First-principles data

According to r2SCAN+rVV10, FeCl2 [C2/m] (on the lattice of MnCl2) has a largest local magnetic moment (spin contribution) of 3.610 μB. Experimentally, unstrained FeCl2 (hexagonal, R-3m) has an ordered moment of 4.4 μB (for Fe, neutron diffraction). According to DFT (PBE), ilmenite-type NiTiO3 (uniaxial strain ε = +1.2% along [1-100]) has a largest local magnetic moment (spin contribution) of 1.528 μB, a ΔE vs. the undeformed cell of 0.921 meV per atom and a tension-positive uniaxial stress of 2.556 GPa. In experiments on unstrained NiTiO3 (ilmenite, R-3), the ordered moment is 2.25 μB (for Ni). According to HSEsol, CuPbF6 [P-1, No. 2] (+1.5% shear deformation between [001] and [100]) has a largest local magnetic moment (spin contribution) of 0.848 μB. According to DFT (PBE), rutile FeF2 [P4_2/mnm, No. 136] (+2% strain along the [100] axis, no transverse cell relaxation) has a largest local magnetic moment (spin contribution) of 3.609 μB, a ΔE vs. the undeformed cell of 1.196 meV per atom and a tension-positive uniaxial stress of 2.243 GPa. Experimentally, unstrained FeF2 (P42/mnm) has an ordered moment of 4 μB (for Fe, 23 K). According to HSE06 hybrid DFT, GeCr2SiSe6 [R3, No. 146] has a largest local magnetic moment (spin contribution) of 3.301 μB. According to HSE06 hybrid DFT, CoO [P42/mmc] (on the lattice of PdO) has a largest local magnetic moment (spin contribution) of 2.584 μB. As measured, unstrained CoO (Fm-3m) has an ordered moment of 3.98 μB (for Co, at a low temperature). According to HSE06 hybrid DFT, Sr2TiRuO6 [I4/m, No. 87] has a largest local magnetic moment (spin contribution) of 1.492 μB. According to DFT (PBEsol), NaLiCr2F8 [Immm, No. 71] ((100)-plane biaxial strain: +0.8%) has a largest local magnetic moment (spin contribution) of 2.320 μB, a ΔE vs. the undeformed cell of 0.469 meV per atom and an average in-plane normal stress (+ tensile, − compressive) of 0.744 GPa. According to r2SCAN meta-GGA, Ag6Ni6MnO14 [R-3] has a largest local magnetic moment (spin contribution) of 3.070 μB. According to DFT (PBE), BaMn2Bi2 [I4/mmm, No. 139] ((100)-plane biaxial strain: +3.6%) has a largest local magnetic moment (spin contribution) of 3.809 μB. In experiments on BaMn2Bi2 (I4/mmm), the ordered moment is 3.83 μB (for Mn, at 4 K, by neutron diffraction, on a single crystal). At the HSE06 hybrid DFT level, LiCu2F5 [Cmcm, No. 63] (uniaxial strain ε = +2.4% along [001]) shows a largest local magnetic moment (spin contribution) of 0.837 μB. According to PBE+U, AgPbCr2F9 [C2/c] has a largest local magnetic moment (spin contribution) of 2.920 μB. At the PBE+U level, Ba2VSi2O8 [P4bm] shows a largest local magnetic moment (spin contribution) of 1.040 μB. According to r2SCAN meta-GGA, YGeVO5 [P-1, No. 2] has a largest local magnetic moment (spin contribution) of 1.880 μB. At the PBE+U level, Na2Co5Si4O14 [P-1, No. 2] shows a largest local magnetic moment (spin contribution) of 2.740 μB. At the r2SCAN meta-GGA level, Ag2Mn3NbO8 [C2/m, No. 12] shows a largest local magnetic moment (spin contribution) of 3.820 μB. According to PBE+U, BaNi2V2O8 [R-3] has a largest local magnetic moment (spin contribution) of 1.770 μB. As measured, BaNi2V2O8 (R-3) has an ordered moment of 1.55 μB (for Ni, at 8 K, by neutron diffraction, on a powder). At the DFT (PBEsol) level, KFeHf2O6 [Amm2, No. 38] (remark: not the ground state) shows a largest local magnetic moment (spin contribution) of 3.509 μB. According to r2SCAN meta-GGA, NiNb2O6 [P-1, No. 2] (with the lattice vectors of NiV2O6) has a largest local magnetic moment (spin contribution) of 1.545 μB. At the r2SCAN meta-GGA level, ScNiSb [F-43m, No. 216] (with the lattice vectors of LuNiSb) shows a largest local magnetic moment (spin contribution) of 0.000 μB. At the DFT-LDA level, layered Li2MnO3 ((001)-plane biaxial strain: -1.5%) shows a largest local magnetic moment (spin contribution) of 2.501 μB, a ΔE vs. the undeformed cell of 4.136 meV per atom and an average in-plane normal stress (+ tensile, − compressive) of -5.221 GPa. Experimentally, unstrained Li2MnO3 (C2/m) has an ordered moment of 2.345 μB (for Mn, 6 K, neutron powder diffraction). According to PBE+D2, scacchite (MnCl2) (remark: not the ground state) has a largest local magnetic moment (spin contribution) of 4.369 μB. At the PBE+U level, NiV3O6F2 [Amm2] shows a largest local magnetic moment (spin contribution) of 1.790 μB. According to PBE+U, BiFeTa2O8 [Cm, No. 8] (+2% strain along the [010] axis, no transverse cell relaxation) has a largest local magnetic moment (spin contribution) of 4.226 μB. According to r2SCAN meta-GGA, calcite-type CoCO3 has a largest local magnetic moment (spin contribution) of 2.585 μB. At the PBE+U level, BiFeO3 [R3c] (-1.5% biaxial strain in the (0001) plane) (remark: not the ground state) shows a largest local magnetic moment (spin contribution) of 4.464 μB. In the lab, unstrained BiFeO3 (rhombohedrally distorted perovskite, R3c) shows an ordered moment of 4.11 μB (single crystal, for Fe). At the DFT (PBEsol) level, RbFeF3 [Pm-3m, No. 221] (remark: not the ground state) shows a largest local magnetic moment (spin contribution) of 3.545 μB. Experimentally, it has an ordered moment of 4.6 μB (for Fe). According to r2SCAN meta-GGA, Hg2Mn3O8 [C2/m] has a largest local magnetic moment (spin contribution) of 2.868 μB. According to r2SCAN+rVV10, Y2CoAlO6 [Pmm2, No. 25] (with the lattice vectors of Bi2CoAlO6) has a largest local magnetic moment (spin contribution) of 3.013 μB. According to DFT (PBE), NbW3CrN5 [P3m1, No. 156] (remark: doubtful) has a largest local magnetic moment (spin contribution) of 0.722 μB. At the DFT (PBE) level, W6Fe6C [Fd-3m, No. 227] shows a largest local magnetic moment (spin contribution) of 0.620 μB. According to r2SCAN meta-GGA, Sb4FeAl7O18 [P2] has a largest local magnetic moment (spin contribution) of 4.140 μB.